Benchmark for Rb2Cr2O7 (P21/c)

Volume: calculated: r2SCAN meta-GGA 18.16 Å³/atom | experiment: 18.22 Å³/atom (diffraction)
Density: calculated: r2SCAN meta-GGA 3.22 g/cm³ | experiment: 3.2 g/cm³ (monoclinic)